Computed values

At the AM05 level, the tantalum niobium carbide TaNbC (P3m1) shows a formation energy per atom of -0.6 eV/atom. According to SevenNet-0 (machine-learned potential), Au₃Cu₅Sn₈ intermetallic (P-3m1) has a formation energy per atom of -0.1 eV/atom. At the PBE+U level, the strontium iron tantalum oxide Sr₃FeTa₂O₉ (C2) shows a formation energy per atom of -3.2 eV/atom. At the DFT (LDA) level, Ga₄AlP₂Bi₃ (R3m) shows a formation energy per atom of 0.0 eV/atom. According to DFT-PBE, CsCl-type CoSi (Pm-3m) has a formation energy per atom of -0.4 eV/atom. When CoSi (P213) is measured, the formation enthalpy is -100 kJ/mol, or -0.52 eV/atom (298 K). At the PBE+U level, K2MnF6 (P63mc) shows a formation energy per atom of -2.9 eV/atom. At the BLYP level, ordered W₀.₂Mo₀.₈C (Amm2) (remark: doubtful: it includes the strain energy of another functional's geometry) shows a formation energy per atom of -0.2 eV/atom. According to WC, ordered Sr₀.₅Ca₀.₅ZrO₃ (I-42m) has a formation energy per atom of -3.5 eV/atom. According to DFT-PBE, InBAsSb (Pmm2) has a formation energy per atom of 0.2 eV/atom. According to PBE+D3(BJ), TiHf₂S₄Se₂ (P-3m1) has a formation energy per atom of -1.5 eV/atom. According to DFT (LDA), the manganese telluride MnTe (Cmcm) has a formation energy per atom of 0.0 eV/atom. Measurements on MnTe (P63/mmc) find a formation enthalpy of -109 kJ/mol (at 298 K, from electromotive forces at 300–450 K). At the DFT (r2SCAN) level, β-quartz SiO₂ shows a formation energy per atom of -3.1 eV/atom. When SiO2 (phase not stated) is measured, the formation enthalpy is -910.7 kJ/mol (298 K). According to vdW-DF, WMoSeTe3 (P3m1) (remark: doubtful: it includes the strain energy of another functional's geometry) has a formation energy per atom of 0.0 eV/atom. According to DFT (r2SCAN), CaSnBi₂ intermetallic (P4/mmm) has a formation energy per atom of -0.4 eV/atom. At the MACE-MPA-0 (machine-learned potential) level, ordered Ca₀.₅Sr₀.₅TiO₃ (Amm2) shows a formation energy per atom of -3.3 eV/atom. At the DFT-PBE level, ordered Ga₀.₅Al₀.₅N (P3m1) shows a formation energy per atom of -0.9 eV/atom.